Simulation summary

* CuKSe (P63/mmc, No. 194): r2SCAN mean atomic volume 24.1 Å^3/atom [measured: volume = 24.06 Å³/atom (diffraction)]